Calculated properties

YScInN3 in Imm2 by MACE-MPA-0+D3(BJ) (machine-learned potential) -> bulk modulus 184 GPa
Be2Cd2SeTe3 in R3m by DFT-PBE -> bulk modulus 46 GPa
AlN in F-43m by DFT-r2SCAN -> bulk modulus 211 GPa; vs observed: AlN (wurtzite, P63mc): bulk modulus 208 GPa (powder, high-pressure XRD)
cubic LuIn3 in Pm-3m, constrained to the LaIn3 lattice by DFT-PBE -> bulk modulus 28 GPa
orthorhombic NbZr2MoB8 in Pmmm by PET-OMat-S (machine-learned potential) -> bulk modulus 253 GPa
trigonal Mg2Zn4S3Te3 in P3m1 by PET-OMat-S (machine-learned potential) -> bulk modulus 48 GPa
rhombohedral Ga3Al2P2Sb3 in R3m by PET-OMAD-S (machine-learned potential) -> bulk modulus 60 GPa
monoclinic LaAu3SiAl in P2/m by PET-OMat-S (machine-learned potential) -> bulk modulus 98 GPa
cubic ScNbFe4 in F-43m by SevenNet-0 (machine-learned potential) -> bulk modulus 166 GPa
Au by DFT-PBE -> bulk modulus 146 GPa; vs observed: bulk modulus 169 GPa (298 K)
GeS in Fm-3m, on the lattice of GeSe by DFT-PBEsol -> bulk modulus 43 GPa; vs observed: unstrained GeS (alpha-SnS type, Pnma): bulk modulus 40.7 GPa
HfNiPb in F-43m by PET-OMat-S (machine-learned potential) -> bulk modulus 119 GPa
rock-salt PbS, starting from the Pmmn structure by DFT-PBE -> bulk modulus 51 GPa; vs observed: bulk modulus 62 GPa (cubic, 293 K, polycrystal average from single-crystal data)
LiRhIn2 in Fm-3m by PET-MAD-S 1.6 (machine-learned potential) -> bulk modulus 96 GPa
trigonal TiMoN in P3m1 by SevenNet-l3i5 (machine-learned potential) -> bulk modulus 276 GPa
trigonal Cd2SbBr in P3m1 by PET-OMat-S (machine-learned potential) -> bulk modulus 19 GPa
trigonal TlIn2P3 in P3m1 by SevenNet-l3i5 (machine-learned potential) -> bulk modulus 50 GPa
B20 RuSi by DFT-PBEsol -> bulk modulus 231 GPa
trigonal SiSn in P3m1 by DFT (LDA) -> bulk modulus 64 GPa
tetragonal Hg2SeTe in P-4m2 by PET-OMAD-S (machine-learned potential) -> bulk modulus 45 GPa
trigonal Zn2NBr in P3m1 by PBE+D3(BJ) -> bulk modulus 48 GPa
rhombohedral BeMg3S3Se in R3m by PET-OMAD-S (machine-learned potential) -> bulk modulus 58 GPa
tetragonal Ag6InSn in P4/mmm by DFT (LDA) -> bulk modulus 116 GPa
tetragonal RuNiCu3 in I4mm by PET-OMat-S (machine-learned potential) -> bulk modulus 180 GPa
Li4NiHg2Sn in R3m by DFT-PBEsol -> bulk modulus 66 GPa
Ta2S5 in C2/m by PET-OMAD-S (machine-learned potential) (remark: doubtful: it relaxed to a cell whose proportions differ from the given one's by over 8%) -> bulk modulus 73 GPa
cubic NbMo in Pm-3m by DFT-PBE -> bulk modulus 217 GPa
tetragonal K2BiNbO6 in P4/mmm by SevenNet-0 (machine-learned potential) -> bulk modulus 109 GPa
orthorhombic Ga2AlNAs2 in Imm2 by MACE-MPA-0 (machine-learned potential) -> bulk modulus 76 GPa
GaAlSe3 in Cm by SevenNet-0+D3(BJ) (machine-learned potential) -> bulk modulus 57 GPa
cubic Cs2GeI6 in Fm-3m, constrained to the Cs2SnI6 lattice by MACE-MPA-0+D3(BJ) (machine-learned potential) -> bulk modulus 10 GPa
rhombohedral Ni4AgCuSn2 in R-3m by PET-OMat-S (machine-learned potential) -> bulk modulus 140 GPa